[DFT-PBEsol] cubic PtRhCu₂ (Fm3̄m): V/N = 12.9 Å³/atom
[DFT-PBEsol] trigonal TaRu₄CN₄ (P3m1): lowest zone-centre optic mode frequency (negative when imaginary) = -136.1 1/cm
[DFT-PBEsol] trigonal WTa₂V₃C₃ (P3m1): V/N = 11.9 Å³/atom
[r2SCAN+D3(BJ)] ZrNBr (Pmmn): calculated Eg (direct) = 2.218 eV
[DFT-PBEsol] cubic CsK₃AuCl₃ (Pm3̄m): incompressibility = 16 GPa
[HSE06+D3(BJ)] TiPtS2Se2 (P3m1) (remark: doubtful: it includes the strain energy of another functional's geometry): formation enthalpy = -0.92 eV per atom
[optB86b-vdW] tetragonal BaMn₂Sn₂ (I4/mmm), applied [100]–[001] shear of +1.5%: electronic density of states near the Fermi level (within about 0.2 eV) = 0.393 states/eV per atom, max. atomic spin moment ms = 3.693 μ_B
[PET-OMat-S (machine-learned potential)] rhombohedral MgZn₄SSe₄ (R3m): lowest zone-centre optic mode frequency (negative when imaginary) = 34.60 1/cm, mean κ_lat (T = 300 K) = 10.11 W/m·K, in-plane (⊥ c) lattice thermal conductivity at 300 K = 10.93 W/m·K, c-axis component of the lattice thermal conductivity tensor at 300 K = 8.450 W/m·K, Tr(κL)/3 at 300 K with zero isotopic mass variance = 10.51 W/m·K
[PET-OMAD-S (machine-learned potential)] cubic BaWO₃ (Pm3̄m): V/N = 13.1 Å³/atom
[DFT (LDA)] Mg2Zn2STe3 (Pmm2): orientationally averaged effective hole mass (harmonic average) = 0.483 mₑ
[DFT-r2SCAN] tetragonal ordered In₀.₂Ga₀.₈As (I4̄): effective mass of electrons = 0.04 mₑ
[MACE-MPA-0 (machine-learned potential)] AlO (Immm): V/N = 12.5 Å³/atom
[DFT-PBEsol] rhombohedral Sc₂Se₃ (R3̄c): V/N = 23.5 Å³/atom
[r2SCAN+rVV10] monoclinic MnC₂N₂SeS (Cm) (remark: not the ground state): density = 2.811 g cm⁻³, nearest-neighbor distance averaged over all atoms = 1.447 angstrom, lattice constant a = 10.78 angstrom, unit cell dimension b = 3.938 angstrom, length of lattice vector c = 6.185 angstrom, conventional-cell β = 101.2 deg
[DD-RSH-CAM] RbKCa2As2 (P4mm), on the lattice of RbKCa2P2: calculated Eg (direct) = 2.768 eV
[MS0] tetragonal SrGeSSe (P4/mmm): orientationally averaged effective hole mass (harmonic average) = 0.124 mₑ
[DFT-PBEsol] NiAs-type NbS, uniaxial strain ∥ [11̄00]: +2%, transverse dimensions constant: lowest zone-centre optic mode frequency (negative when imaginary) = 146.0 1/cm
[mBEEF] orthorhombic Y₂Pt₂In (Immm): formation enthalpy = -1.18 eV per atom
[DFT-HSE06] tetragonal TaGe (I4₁md): V/N = 17.7 Å³/atom
[DFT-r2SCAN] rhombohedral Ge₄SSe₂Te (R3m): calculated Eg (direct) = 0.776 eV
[MS2] AlB2-type MnB₂ (P6/mmm), uniaxial [11̄00] strain of +0.75%: electronic density of states near the Fermi level (within about 0.4 eV) = 0.179 states/eV per atom, max. atomic spin moment ms = 2.807 μ_B [experimental value: unstrained MnB2 (P6/mmm): ordered moment 2.6 μB (powder, for Mn, neutron diffraction)]
[r2SCAN+rVV10] tetragonal Cd₃Zn₂Sn (P4/mmm): electronic density of states near the Fermi level (within about 0.4 eV) = 0.320 states/eV per atom
[PET-OMat-S (machine-learned potential)] tetragonal Be₂SnGeAs₄ (I4̄): lowest zone-centre optic mode frequency (negative when imaginary) = 85.62 1/cm
[DFT-r2SCAN] rhombohedral HgMg₂S₂Se (R3m): orientationally averaged effective hole mass (harmonic average) = 0.358 mₑ